First-principles data

Au5Cu in Cmmm, (1 0 0) face, 9.8 Å thin film
functional: HSE12s
calculated band gap: 0.00 eV

Cr4Al5 in I4/mmm
functional: r2SCAN meta-GGA
average DOS within approximately ±0.4 eV of the Fermi level: 0.642 states/eV per atom
spin polarization P close to the Fermi level: 3.01 %
largest single-site spin moment (m_max): 2.888 Bohr magnetons

CoPdHf3Si4 in Cm
functional: DFT-LDA
remark: doubtful: it includes the strain energy of another functional's geometry
ΔE_mix vs. C2/m Co2Hf3Si4 and C2/m Pd2Hf3Si4: 19.03 meV atom⁻¹

TiO2-II in Pbcn, (110) surface, 3.5 Å film
functional: HSE06 hybrid DFT
calculated band gap: 4.94 eV
observed: TiO2 (Pbcn): band gap 3.18 eV (powder, nanostructure, valence-loss EELS and UV-VIS diffuse reflectance)

Mo3Ag in Cmmm, (0 1 0) face, 8.7 Å thin film
functional: HSE06 hybrid DFT
remark: doubtful: it includes the strain energy of another functional's geometry
surface energy γ: 2.21 J m⁻²

W6Ag in R-3
functional: EAM (force field)
K_0: 246 GPa

L12 Pt3Sn, Ga_Sn defect, 1 of 8 replaced
functional: SG4
average DOS within approximately ±0.4 eV of the Fermi level: 0.378 states/eV per atom

CrB-type YSi, Ge_Si defect, 1 of 16 replaced
functional: r2SCAN meta-GGA
average DOS within approximately ±0.4 eV of the Fermi level: 0.490 states/eV per atom

LiAgCl2 in I-42d, Va_Cl^{0} defect, supercell size: 32 atoms
functional: r2SCAN meta-GGA
average outward relaxation of the first-neighbor shell around the defect: -0.252 Å
maximum host-atom displacement: 0.709 Å

SnSi7C8 in C2, C_i^{0} defect, vs. pure elements, 48 atoms/cell
functional: AM05
remark: doubtful: it includes the strain energy of another functional's geometry
E_form: 5.50 eV

Fe4Ni5 in I4/mmm
functional: EAM (force field)
K_0: 276 GPa

Ba2SiSe2S3 in Cm
functional: r2SCAN meta-GGA
remark: doubtful: the cell and its end members may not have kept one structure
ΔE_mix vs. Cm Ba2SiSe5 and Cm Ba2SiS5: -24.11 meV atom⁻¹

Ag2HgGeSe4 in I-42m
functional: r2SCAN+D3(BJ)
average volume per atom: 26.1 Å^3/atom

TiBr2I in Amm2, O_i^{0} defect, vs. pure elements, 32 atoms/cell
functional: HSE06+D3(BJ)
remark: doubtful: it includes the strain energy of another functional's geometry
E_form: -1.87 eV

BaOs4Sb12 in Im-3, Xe_i^{0} defect, supercell size: 34 atoms
functional: BEEF-vdW
remark: doubtful: the cell, or its vacuum, may be too small for this result
average DOS within approximately ±0.4 eV of the Fermi level: 0.348 states/eV per atom

TiNb4Ge3 in I4/mcm
functional: PET-OMAD-S (machine-learned potential)
elastic stiffness coefficient c44: 68.94 GPa
polycrystalline Poisson's ratio ν (Hill average): 0.272
longitudinal acoustic velocity (polycrystalline average): 5.856 km s⁻¹
S-wave velocity of the polycrystalline material: 3.277 km s⁻¹
θ_D from the mean sound velocity: 430.4 K

Pd5ZnP in P4/mmm, Pd_i^{0} defect, vs. pure elements, 28 atoms/cell
functional: rev-vdW-DF2
remark: doubtful: it includes the strain energy of another functional's geometry
E_form: 2.05 eV

Hf2Au3 in P4/nmm
functional: MGGAC
average DOS within approximately ±0.2 eV of the Fermi level: 0.358 states/eV per atom

HfTaNb in I4mm
functional: PET-MAD-S 1.6 (machine-learned potential)
G_VRH: 35.69 GPa
Hill Young's modulus E_H: 97.32 GPa
elastic stiffness coefficient c11: 148.0 GPa
elastic stiffness coefficient c12: 99.76 GPa
elastic stiffness coefficient c13: 101.0 GPa
elastic stiffness coefficient c33: 172.9 GPa

Au4AgIn in P2/m
functional: r2SCAN meta-GGA
average volume per atom: 18.1 Å^3/atom

CaAu2Al in R-3m, Mg_Ca defect, 1 of 8 replaced
functional: GGA-PBEsol
substitution energy E_sub: 1.13 eV

MgCdTeSe in Cc
functional: r2SCAN+D3(BJ)+SOC
average volume per atom: 30.3 Å^3/atom

Zr3Ti3Ta2N2 in Fmmm
functional: r2SCAN meta-GGA
crystallographic density D_x: 8.248 g/cm3
mean nearest-neighbour distance: 2.309 Å
a: 8.178 Å
lattice constant b: 8.748 Å
length of lattice vector c: 9.087 Å
average distance from Ti to its 2 nearest neighbors: 2.066 Å

YScSe2 in R3m, H_i^{0} defect, supercell size: 28 atoms
functional: HSE06 hybrid DFT
average DOS within approximately ±0.4 eV of the Fermi level: 0.332 states/eV per atom